Simulation summary

compound & symmetry & system & lab value & theory & remark & result \\
\hline
Mg4SiGe3N8 & P1 & - & - & SevenNet-l3i5+D3(BJ) (machine-learned potential) & - & average volume per atom 11.5 Å3/atom \\
cubic CoAl$_{3}$ & Pm$\bar{3}$m, no. 221 & - & - & GGA-PBE & doubtful: it includes the strain energy of another functional's geometry & enthalpy of mixing ΔH$_{mix}$ with respect to pure Fm$\bar{3}$m aluminum and Fm$\bar{3}$m cobalt -218.9 meV per atom \\
Cu3Au-type Pt$_{3}$V & - & (111) surface plane, 9.1 Å film & - & GGA-PBEsol & - & magnetic moment 0.22 μB per atom \\
cubic NiMoSi & F$\bar{4}$3m, no. 216 & neutral vacant Ni site, 24-atom cell, from the pure elements & - & MACE-MPA-0 (machine-learned potential) & - & formation energy -0.35 eV \\
rutile hafnium(IV) oxide & - & - & HfO2 (P21/c): volume = 11.53 Å³/atom (diffraction) & r2SCAN+rVV10 & - & average volume per atom 12.5 Å3/atom \\
tetragonal GaMnNi$_{2}$ & I4/mmm, no. 139 & (100) surface plane, 3.7 Å film & - & GGA-PBEsol & - & N(E) within ~0.2 eV of E$_{F}$ 0.586 states/eV per atom; spin polarization around the Fermi energy -7.42 %; maximum local spin moment 3.682 μB \\
monoclinic Ba$_{4}$Si$_{7}$Ge & C2, no. 5 & - & - & PET-OMat-S (machine-learned potential) & - & average volume per atom 26.2 Å3/atom \\
SiO2 & P6222 & - & volume = 13.23 Å³/atom (diffraction) & r²SCAN & - & average volume per atom 13.7 Å3/atom \\